Simulation summary

[HSE06] CsCl-type AgF: calculated E_gap = 1.39 eV [measured: AgF (Fm-3m): band gap = 2.8 eV (4.8 K)]
[DD-RSH-CAM with spin-orbit coupling] LiGaO2 (P41212): calculated E_gap = 7.25 eV [measured: LiGaO2 (Pna21): optical gap = 5.6 eV (at an unstated temperature, on a sample made by ion exchange)]
[HSE06+D3] α-Fe2O3: calculated E_gap = 3.42 eV [measured: band gap = 2.2 eV (α, pure)]
[HSE06] Tl4InO2Br3 (P-4m2): calculated E_gap = 1.77 eV
[HSE06] GeI2 (P6_3mc): calculated E_gap = 2.62 eV [measured: GeI2 (P-3m1): band gap = 2.59 eV (optical measurement)]
[r²SCAN] Sc2VH6 (Immm): calculated E_gap = 0.00 eV
[r²SCAN] CuMgMn3O8 (C2/m): calculated E_gap = 0.36 eV
[PBE] Na2O2 (Cmce): calculated E_gap = 2.40 eV
[HSE06] NaNb6O15F (Amm2): calculated E_gap = 3.09 eV
[HSE06] AgBiP2Se6 (R-3): calculated E_gap = 2.18 eV [measured: band gap = 1.4 eV (powder, 295 K, diffuse reflectance)]
[HSE06] B2SeS2 (Cm): calculated E_gap = 2.83 eV
[HSE06] Sr2LaF7 (P3m1): calculated E_gap = 8.55 eV
[HSE06] CuW3TeI5 (P-1): calculated E_gap = 2.28 eV
[an optimally tuned hybrid with spin-orbit coupling] Mg3TeSe2 (Imm2): calculated E_gap = 3.85 eV
[r2SCAN+rVV10] PdPtBr4 (P-1): calculated E_gap = 0.91 eV
[HSE06] NaTeO2Cl (P2_1/m): calculated E_gap = 4.44 eV
[HSE06] RbCoGe2O6 (P-31m): calculated E_gap = 4.76 eV
[HSE06] orthorhombic LuGaO3: calculated E_gap = 5.74 eV
[r²SCAN] NaEuAu5Si3 (P4mm): calculated E_gap = 0.00 eV
[GW (G0W0 from HSE06)] Ba2ZnH6 (C2), start: HSE06: calculated E_gap = 4.68 eV
[HSE06] orthorhombic SnS (Pnma): calculated E_gap = 1.37 eV [measured: band gap = 1.08 eV (300 K, optical absorption)]
[HSE06] KBF4 (F-43m): calculated E_gap = 8.90 eV
[r²SCAN] BaRu2Sb2 (I4/mmm): calculated E_gap = 0.00 eV
[HSEsol] PbSn2S2I2 (C2/m): calculated E_gap = 1.67 eV
[r²SCAN] Tl2CdPdF6 (Fm-3m): calculated E_gap = 1.53 eV
[r²SCAN] InAlS2 (C2/m): calculated E_gap = 2.05 eV
[r²SCAN] Li6Dy4S9 (R3m) (remark: 4f levels left out): calculated E_gap = 1.74 eV
[r2SCAN+U] Mg2FeOsO6 (R3): calculated E_gap = 1.23 eV
[r²SCAN] Zr2WNi9 (P-4m2): calculated E_gap = 0.00 eV
[DD-r2SCANH] MgP2O6 (C2/c): calculated E_gap = 10.42 eV
[r²SCAN] CuIrS4 (P21/c), no spin: calculated E_gap = 0.00 eV
[HSE06] Cs2NiSbAs (P21/m): calculated E_gap = 1.47 eV